Calculated properties

* MgCdZn2S4 in Pm: PET-OMAD-S (machine-learned potential) volume 21.4 Å3/atom
* Bi₂F₈InTl in Cm, monoclinic, [100] axis strained uniaxially by +0.5%: PBE volume 22.4 Å3/atom
* B2 AlNi: PET-OMAD-S (machine-learned potential) volume 11.7 Å3/atom [experiment: volume = 11.96 Å³/atom (diffraction)]
* O₆PbSr₂Zr in Pmm2, orthorhombic: r2SCAN+rVV10 volume 14.7 Å3/atom
* Cd₂S₃Zn in Imm2, orthorhombic, at p = 1.5 GPa: Stillinger-Weber (force field) volume 22.5 Å3/atom
* NbP in P6̄m2, hexagonal: PBEsol volume 15.6 Å3/atom
* HfOs in Pm-3m, -2% biaxial strain in the (111) plane: PW91 volume 16.9 Å3/atom [experiment: unstrained HfOs (Pm-3m): volume = 16.99 Å³/atom (diffraction)]
* Mg₂O₄Sn in Pbam, orthorhombic: MACE-MPA-0 (machine-learned potential) volume 11.5 Å3/atom
* Al₂GaSb₃ in Imm2, orthorhombic: PET-MAD-S 1.6 (machine-learned potential) volume 29.4 Å3/atom
* TaSbO5 in I4mm: PBEsol volume 18.5 Å3/atom
* ordered PbTe₀.₇₅S₀.₂₅ in Cmmm, orthorhombic: PBE volume 31.3 Å3/atom
* BiC₂Nb in P6₃mc, hexagonal, at p = 2 GPa: LDA volume 17.7 Å3/atom
* TiO2 in Fd-3m, +0.75% biaxial strain in the (001) plane: PET-OMAD-S (machine-learned potential) volume 24.2 Å3/atom [experiment: unstrained TiO2 (P42/mnm): volume = 10.41 Å³/atom (diffraction)]
* orthorhombic Ca₂Si, [010] axis strained uniaxially by -2%: r2SCAN volume 27.4 Å3/atom
* AuInAsCl in P3m1: rev-vdW-DF2 volume 29.8 Å3/atom
* ZrSnSSe3 in P3m1, +1% biaxial strain in the (0001) plane: CHGNet 0.3.0+D3(BJ) (machine-learned potential) volume 24.0 Å3/atom